First-principles data

Q: What does HSE give for K₂NaZnF₆ (I4/m)?
A: The heat of formation is -2.4 eV atom⁻¹.

Task: estimate the PET-MAD-S 1.6 (machine-learned potential) result for Ag₃AsSe₄ (P4̄3m).
Answer: bulk modulus 48 GPa

Q: What does GGA-PBEsol give for RbLi₂BrCl₂ (Immm) (uniaxial [010] strain of +0.8%) (remark: doubtful)?
A: The harmonic average of the effective mass of holes over crystal directions is 1.395 mₑ.

Q: What does r²SCAN give for a sheet of GeSb2Te4 (-1% uniaxial strain along a shortest lattice vector)?
A: The theoretical minimum direct band gap is 0.550 eV.

Measurements on Sr3Ti2O7 (I4/mmm) find a volume of 12.92 Å³/atom (diffraction).
Q: What does GGA-PBEsol give for Ruddlesden–Popper Sr₃Ti₂O₇?
A: The volume per atom is 13 A^3/atom.

Q: What does GGA-PBEsol give for ordered IrSbTe₀.₂₅S₀.₇₅ (R3) (remark: without LO-TO splitting)?
A: The highest phonon wavenumber at q = 0 (without LO–TO splitting) is 331 1/cm.

Task: estimate the WC result for Na₂CdSnCl₆ (R3).
Answer: heat of formation -1.6 eV atom⁻¹

Task: estimate the r²SCAN result for ordered HgS₀.₂Se₀.₂Te₀.₆ (R3m) ((0001)-plane biaxial strain: -0.8%).
Answer: length of lattice vector a 4.476 Å, lattice constant c 55.59 Å, crystallographic density Dx 7.730 g cm⁻³, mean nearest-neighbour (NN) spacing 2.706 Å, shortest Te–neighbor distance in the first coordination shell 2.800 Å and maximum distance from Te to its first-shell neighbors 2.839 Å